compound; symmetry; system; theory; remark; result; experimental value
HfSeTe; P3m1; +3% uniaxial strain along [1-100], other dimensions held; PBE+D3(BJ); -; "average nearest-neighbor distance 2.737 Å; smallest first-neighbour distance of tellurium 2.884 Å; d_max from Te to its first coordination shell 2.903 Å"; -
rhombohedral CaMnO3; R-3; -; GGA-PBEsol; doubtful; CBM effective mass 6.02 mₑ; -
monoclinic Mo2S3Te5W2; Pm; +1.5% strain along the [100] axis, no transverse cell relaxation; PET-MAD-S 1.6+D3(BJ) (machine-learned potential); -; "total energy per atom referenced to zero strain 2.211 meV/atom; stress along the uniaxial loading direction (positive for tension) 2.038 GPa"; -
orthorhombic Al2Ge2KLa; Pmm2; -; GGA-PBEsol; -; volume per atom 24.6 Å³ per atom; -
trigonal ordered Ge0.625Sn0.375; P3m1; -; RPBE; -; theoretical bandgap 0.00 eV; -
ZnSe; P4/nmm; +1.5% biaxial strain in the (001) plane; PBE+D3(BJ); -; static dielectric constant 13.5; unstrained ZnSe (F-43m): static permittivity = 9 (radar frequency)
AsSSbTe2; -; 2D sheet; HSEsol; -; ionization potential 5.05 eV; -
rhombohedral La3O6Y; R-3; (0001)-plane biaxial strain: -2%; LDA (VWN); -; theoretical direct band gap 3.664 eV; -
orthorhombic AlCu2InO4; Imm2; (100)-plane biaxial strain: -1%; GGA-PBE; -; volume per atom 12.1 Å³ per atom; -
Cu6GaPb; Pmm2; -; GGA-PBEsol; -; ΔH_f 0.06 eV/atom; -
rhombohedral LaSSeTl; R3m; -; MACE-MPA-0 (machine-learned potential); -; incompressibility 36 GPa; -
Ga2AlAs3; Cm; -; MACE-MPA-0 (machine-learned potential); -; incompressibility 72 GPa; -
tetragonal ordered Hf0.5Ti0.5N; P4/mmm; -; DFT-LDA; -; volume per atom 10.2 Å³ per atom; -
cristobalite-like GeSe2; I-42d; ε_[100] = -2.4%, uniaxial; DFT-LDA; doubtful: it includes the strain energy of another functional's geometry; total energy per atom referenced to zero strain -3.284 meV/atom; -
cubic P2Pt3Se2; I213; -; MACE-MPA-0 (machine-learned potential); -; "longitudinal acoustic velocity (polycrystalline average) 3.420 km/s; polycrystalline transverse sound velocity 1.473 km/s; Debye temperature (elastic) 174.4 K"; -
Ru2FeSi; Fm-3m; -; BLYP; -; total magnetic moment per atom 1.00 μB/atom; -
tetragonal FePt3; P4/mmm; (001)-plane biaxial strain: +1%; SevenNet-l3i5 (machine-learned potential); -; volume per atom 14.9 Å³ per atom; unstrained FePt3 (Pm-3m): volume = 14.42 Å³/atom (diffraction)
monoclinic ordered Hf0.125Ti0.875Si; Cm; -; r2SCAN meta-GGA; -; volume per atom 15.1 Å³ per atom; -
tetragonal Co2Si; I4/mmm; -; GGA-PBEsol; -; ΔH_f -0.40 eV/atom; Co2Si (Co2Si type, orthorhombic, Pnma): formation enthalpy = -27.6 kcal/mol
monoclinic ordered Sn0.1Ge0.8Si0.1; Cm; -; GGA-PBEsol; -; "smallest first-neighbour distance of tin 2.590 Å; d_max from Sn to its first coordination shell 2.630 Å"; -
orthorhombic AgInO2; Pmma; -; DFT-LDA; -; volume per atom 14.6 Å³ per atom; AgInO2 (R-3m): volume = 14.63 Å³/atom (diffraction)
trigonal C2GeSi2Sn; P3m1; -; rSCAN; -; density of states within about 0.2 eV of the Fermi energy 0.278 states/eV per atom; -
NaCl-type BrRb; -; (110)-plane biaxial strain: +3%; GGA-PBE; -; "D_calc 3.064 g/cm^3; average nearest-neighbor distance 3.523 Å; smallest first-neighbour distance of bromine 3.523 Å; d_max from Br to its first coordination shell 3.615 Å; ε_zz (z normal to the (110) plane) -2.261 %"; unstrained BrRb (Fm-3m): density = 3.351 g/cm³ (single crystal, 298 K)
HfSnS4; P2/m; +1.5% biaxial strain in the (100) plane; HSE06 hybrid DFT; -; theoretical bandgap 0.29 eV; -